First-principles data

MgScPtAg (space group F-43m) by r²SCAN-L -> near-Fermi-level density of states (DOS, window half-width ≈ 0.2 eV) 0.595 states/eV per atom, average vF 5.916 10⁵ m/s
Ga4PAsSb2 (space group R3m) by optB88-vdW (remark: doubtful: it includes the strain energy of another functional's geometry) -> ΔEf -0.20 eV/atom
h-BN by MN15 -> calculated Eg^dir 7.557 eV [measured: BN (hexagonal layered, P63/mmc): smallest direct gap = 6.36 eV (film, 300 K, photocurrent excitation spectroscopy)]
Li2SrSiS4 (space group I-42m) by r2SCAN meta-GGA -> mass density 2.613 g cm⁻³, mean nearest-neighbor separation 2.335 Å, a-axis lattice constant 6.495 Å, unit-cell edge length c 7.768 Å, average of the 8 shortest interatomic distances from the Sr site 3.142 Å [measured: density = 2.661 g/cm³ (tetragonal, X-ray density), a = 6.469, c = 7.689 Å (tetragonal)]
LaY2Cd (space group P4/mmm) by r²SCAN+D3(BJ)-ATM -> atomic volume 30.4 Å³/atom
RbMgCsF4 (space group I4mm) by r²SCAN+D3(BJ) -> atomic volume 17.1 Å³/atom
KRuF6 (space group P312) by HLE17 -> net spin moment 0.38 Bohr magnetons per atom
In2SSeTe (space group Cm) by PET-OMat-S+D3(BJ) (machine-learned potential) (remark: without LO-TO splitting) -> highest optical phonon frequency at Γ 279 cm-1